Computed values

With HSEsol+SOC, we obtain for Zn3Al [Pm-3m, cubic] an atomic volume of 15.1 Å3/atom.
Calculations on CaOCl [C2/m, monoclinic] with HSE06+D3(BJ) yield an atomic volume of 18.8 Å3/atom.
Calculations on wurtzite magnesium selenide with MACE-MPA-0 (machine-learned potential) yield an atomic volume of 27.1 Å3/atom.
Calculations on Ti6InGe [P-6m2, hexagonal] with DFT (LDA) yield an atomic volume of 16.0 Å3/atom.
With DFT-PBEsol, we obtain for ZrTa2C [P63/mmc, hexagonal] an atomic volume of 15.8 Å3/atom.
With MACE-MPA-0 (machine-learned potential), we obtain for Ni5SiAs [P4/mmm, tetragonal] an atomic volume of 11.9 Å3/atom.
Calculations on BaSrZn2SiSn [P3m1] with vdW-DF2 yield an atomic volume of 30.4 Å3/atom.
With MACE-MPA-0 (machine-learned potential), we obtain for Y4AuZn [P4/mmm, tetragonal] an atomic volume of 26.9 Å3/atom.
Calculations on Hf2ZrCo3Zn3In3 [Imm2, orthorhombic] with hybrid DFT (HSE06) yield an atomic volume of 16.0 Å3/atom.
Calculations on Fe2Co [Cmmm, orthorhombic] with MACE-MPA-0 (machine-learned potential) yield an atomic volume of 11.7 Å3/atom.
With PET-MAD-S 1.6 (machine-learned potential), we obtain for calcite-type gallium borate [R-3c, rhombohedral] (uniaxially strained by -1.6% along [0001]) an atomic volume of 8.5 Å3/atom. Experimentally, unstrained GaBO3 (R-3c) has a volume of 8.53 Å³/atom (100 K, diffraction).
With DFT-PBEsol, we obtain for ZrTi3Cu4 [P4mm, tetragonal] an atomic volume of 14.6 Å3/atom.
Calculations on Mg4Cu4AsP3 [I4mm, tetragonal] with MACE-MPA-0 (machine-learned potential) yield an atomic volume of 15.6 Å3/atom.
Calculations on AgSb [Fm-3m, cubic] with DFT (r2SCAN) yield an atomic volume of 23.7 Å3/atom.
Calculations on NaCd2AlS4 [I-42m, tetragonal] with AM05 yield an atomic volume of 24.0 Å3/atom.
With r2SCAN+rVV10, we obtain for TaTi2Co9 [P-3m1, trigonal] an atomic volume of 11.2 Å3/atom.
Calculations on B19 WIr (-1.5% biaxial strain parallel to (100)) with DFT (r2SCAN) yield an atomic volume of 14.6 Å3/atom. When unstrained WIr (Pmma) is measured, the volume is 14.78 Å³/atom (diffraction).
With hybrid DFT (HSE06), we obtain for Ta2MoGa [P4/mmm, tetragonal] an atomic volume of 16.5 Å3/atom.
Calculations on ZrIn2Ga [I4/mmm, tetragonal] (pressurized to 1 GPa) with DFT (LDA) yield an atomic volume of 19.4 Å3/atom.
Calculations on magnesium cyanamide [R-3m, rhombohedral] (+1% biaxial strain parallel to (11-20)) with hybrid DFT (HSE06) yield an atomic volume of 11.0 Å3/atom.
With GFN1-xTB (tight binding), we obtain for Ga3AlN4 [R3m] an atomic volume of 12.8 Å3/atom.
Calculations on AuCdAlS3 [Cm] with DFT (r2SCAN) yield an atomic volume of 22.5 Å3/atom.
With DFT (LDA), we obtain for In2Al3P5 [I-4m2, tetragonal] an atomic volume of 21.8 Å3/atom.
With r2SCAN+D3(BJ), we obtain for MgHgZnS3 [Cm] an atomic volume of 22.2 Å3/atom.
Calculations on KSnFI2 [P21/m] (-3% biaxial strain in the (001) plane) with HSE06+D3(BJ) yield an atomic volume of 29.2 Å3/atom.
Calculations on Zn4SeTe3 [R3m, rhombohedral] with SCAN+rVV10 yield an atomic volume of 26.5 Å3/atom.
Calculations on NiAuIn [Imma] with BLYP yield an atomic volume of 20.1 Å3/atom.
With optB86b-vdW, we obtain for Ta4Mo [C2/m, monoclinic] an atomic volume of 17.4 Å3/atom.
Calculations on IrAgCu3 [Cm, monoclinic] with DFT-PBEsol yield an atomic volume of 13.1 Å3/atom.
With DFT (r2SCAN), we obtain for V4Ir6AlIn [I4/mmm, tetragonal] an atomic volume of 14.2 Å3/atom.
With r2SCAN+D3(BJ), we obtain for copper stannate [Pmma, orthorhombic] an atomic volume of 11.5 Å3/atom.
Calculations on Be2Mg2Se3Te [R3m, rhombohedral] with MACE-MPA-0 (machine-learned potential) yield an atomic volume of 23.5 Å3/atom.